## ordered CsAuBr2.5I0.5 in Fmm2, no. 42
PBE0 results
theoretical Eg (direct): 1.696 eV

## GeBi2Sb2Se7 in P3m1, -0.5% biaxial strain in the (0001) plane
HSE06@PBE results
remark: doubtful: the step to a band edge, which was taken from another method's bands, may not hold here
theoretical Eg (direct): 0.350 eV

## Ga3AlN4 in Cm
HSE06@PBE results
theoretical Eg (direct): 3.480 eV
experiment: Ga3AlN4 (alloy, P63mc): band gap 3.95 eV (film, 106 nm, 300 K, spectroscopic ellipsometry)

## half-Heusler ScPtSb in F-43m
GGA-PBEsol results
theoretical Eg (direct): 0.873 eV

## BN in F-43m, -2.4% biaxial strain in the (001) plane
r2SCAN meta-GGA results
theoretical Eg (direct): 9.570 eV
experiment: BN (hexagonal (layered), P63/mmc): smallest direct gap 6.42 eV (film, 300 K, photocurrent excitation spectroscopy)

## Ca2SbH in P-6m2, at 6 GPa
DFT-LDA results
theoretical Eg (direct): 1.650 eV

## zinc-blende CdSe in F-43m, no. 216
GW (G0W0@PBE) results
theoretical Eg (direct): 1.117 eV
experiment: band gap 1.7 eV (zincblende, 300 K)

## ordered Hf0.5Ti0.5O2 in Pmc21, no. 26, (100) in-plane biaxial strain of +1.5%, no out-of-plane cell relaxation
GGA-PBEsol results
theoretical Eg (direct): 2.921 eV

## ordered ZrSe1.5S0.5 in Cm, no. 8
PBE+D3(BJ) results
theoretical Eg (direct): 0.216 eV

## α-quartz SiO2 in P3221
HSE06@PBE results
theoretical Eg (direct): 8.147 eV
experiment: SiO2 (P42/mnm): optical gap 8.75 eV (single crystal, 290 K, optical absorption threshold)

## orthorhombic ZnSiN2 in Pna21, no. 33
DFT-LDA results
theoretical Eg (direct): 3.850 eV

## Cd6 Se5 Te1 in Cm, no. 8, biaxial ε∥ = +1.5%, (010) plane
GGA-PBEsol results
theoretical Eg (direct): 0.155 eV

## Li2 Nb1 O6 Sb1 in R-3, no. 148, uniaxial [0001] strain of +1.5%
HSE06@PBE results
theoretical Eg (direct): 5.168 eV

## Mg4Zn3O7 in Cm, +1.5% uniaxial strain along [001]
DFT-LDA results
theoretical Eg (direct): 2.619 eV

## GeAs2STe3, sheet
PW91 results
theoretical Eg (direct): 0.233 eV

## Mo1 Te2, ultrathin sheet, biaxial strain ε∥ = +1%
HSE06 hybrid DFT results
theoretical Eg (direct): 1.641 eV